First-principles data

With DFT (r2SCAN), we obtain for dilute-limit S incorporation in titanium tantalum carbide (TiTaC2) (P4/mmm) a heat of solution of S on C's site of -0.55 eV, a heat of solution of S on C's site at saturation of 1.70 eV and a change of volume by one atom of S on C's site of 9.5 Å³.

Calculations on AuCd-type MoIr with DFT (r2SCAN) yield a volume of 15 Å³/atom. Experimentally, it has a volume of 14.64 Å³/atom (diffraction).

Calculations on scandium nickel phosphide (Sc2Ni12P7) (P-6) with DFT (r2SCAN) yield a net moment of 0.0 μB/atom.

Calculations on a Mn substitutional on In in barium indium selenide (BaIn2Se4) (Fddd) with the study of a defect (r²SCAN+rVV10, against HSE06's band edges) yield a defect's formation energy in mid-gap, under the growth that favours it of 0.24 eV.